DFT results

LDA run on Mo3WN4 (space group P3m1), biaxial ε∥ = +0.8%, (0001) plane finished: cell volume per atom = 9.8 A^3/atom
MACE-MPA-0 (machine-learned potential) run on FeSi-type CoSi, +1% uniaxial deformation along [001] finished: cell volume per atom = 10.8 A^3/atom
PET-OMat-S (machine-learned potential) run on β-Ge3N4 (space group P63/m), +2% biaxial strain in the (0001) plane finished: cell volume per atom = 13.1 A^3/atom
PBE run on Ta2Nb3C2N3 (space group Amm2) finished: cell volume per atom = 11.2 A^3/atom
PBEsol run on MoW5N6 (space group Imm2), biaxial ε∥ = +3%, (001) plane finished: cell volume per atom = 10.5 A^3/atom
TPSS run on simple cubic Ge finished: cell volume per atom = 18.4 A^3/atom [experimental value: Ge (Fd-3m): volume = 22.64 Å³/atom (298 K, diffraction)]
PBE run on Ni3CoGe2Si2 (space group Pm), biaxial ε∥ = -1.5%, (001) plane finished: cell volume per atom = 12.6 A^3/atom
MACE-MPA-0 (machine-learned potential) run on InAlO3 (space group Cm), -2% biaxial strain in the (001) plane finished: cell volume per atom = 11.4 A^3/atom
PBEsol run on AsB3O6 (space group C2), +3% uniaxial deformation along [001] finished: cell volume per atom = 11.2 A^3/atom
PBEsol run on rhombohedral Bi (space group R-3m) finished: cell volume per atom = 34.4 A^3/atom [experimental value: volume = 35.38 Å³/atom (diffraction)]
PBE+D3(BJ) run on cubic perovskite PbCsF3, -1% uniaxial deformation along [111] finished: cell volume per atom = 23.3 A^3/atom [experimental value: unstrained PbCsF3 (Pm-3m): volume = 21.77 Å³/atom (diffraction)]
r2SCAN run on anatase HfO2 finished: cell volume per atom = 13.8 A^3/atom [experimental value: HfO2 (P21/c): volume = 11.53 Å³/atom (diffraction)]
SevenNet-l3i5 (machine-learned potential) run on TiHfZr2O8 (space group P1), biaxial ε∥ = +0.5%, (100) plane finished: cell volume per atom = 11.8 A^3/atom
CHGNet 0.3.0 (machine-learned potential) run on FeBi2ScO6 (space group R3), 20 GPa finished: cell volume per atom = 11.6 A^3/atom
SCAN run on tetragonal TiPbO3 (space group P4mm), biaxial ε∥ = -1%, (001) plane finished: cell volume per atom = 13.1 A^3/atom [experimental value: unstrained TiPbO3 (P4mm): volume = 12.62 Å³/atom (298 K, diffraction)]
r2SCAN run on SnZrPbBaO6 (space group P4mm), 5 GPa finished: cell volume per atom = 13.9 A^3/atom